How well do first-principles methods describe B2 ScRh?

Lattice constant a. Measurements give 3.206 Å (CsCl type) and 3.204 Å (CsCl type). Calculations give 3.255 Å with LAK, 3.187 Å with PBE+D3, 3.153 Å with DFT (LDA), 3.269 Å with BLYP, 3.211 Å with DFT (r2SCAN), 3.294 Å with vdW-DF2, 3.205 Å with hybrid DFT (HSE06), 3.192 Å with r2SCAN+D3, 3.257 Å with RPBE, 3.239 Å with B3LYP, 3.196 Å with revTPSS, 3.169 Å with revPBE+D3, 3.229 Å with DFT-PBE and 3.206 Å with PBE0.

Formation energy. In the lab it is -189 kJ/mol, or -0.979 eV/atom (formation enthalpy) and -189 kJ/mol, or -0.9794 eV/atom (formation enthalpy, powder, direct synthesis calorimetry). Calculations give -1.075 eV/atom with DFT (r2SCAN), -1.002 eV/atom with PET-OMat (a learned potential that was trained on PBE), at its own relaxed structure and not DFT's, -0.989 eV/atom with RPBE, -1.099 eV/atom with vdW-DF2, -1.035 eV/atom with DFT (LDA), -1.248 eV/atom with HSEsol, -1.27 eV/atom with PBE0, -1.014 eV/atom with DFT-PBEsol, -1.022 eV/atom with vdW-DF-cx, -1.009 eV/atom with DFT-PBE, -1.237 eV/atom with hybrid DFT (HSE06), -1.069 eV/atom with LAK, -1.329 eV/atom with r2SCAN0 and -1.179 eV/atom with r2SCANh.

Volume. Measurements give 16.45 Å³/atom (diffraction). Calculations give 17.87 Å³/atom with vdW-DF2, 15.68 Å³/atom with DFT (LDA), 16.47 Å³/atom with hybrid DFT (HSE06), 16.64 Å³/atom with optB88-vdW, 16.32 Å³/atom with revTPSS, 16.54 Å³/atom with DFT (r2SCAN), 16.19 Å³/atom with DFT-PBEsol, 16.13 Å³/atom with PET-OMAD-S (machine-learned potential), 16.83 Å³/atom with DFT-PBE, 16.98 Å³/atom with BEEF-vdW, 16.3 Å³/atom with SCAN, 16.41 Å³/atom with optB86b-vdW, 16.37 Å³/atom with r2SCAN+D4 and 16.47 Å³/atom with PBE0.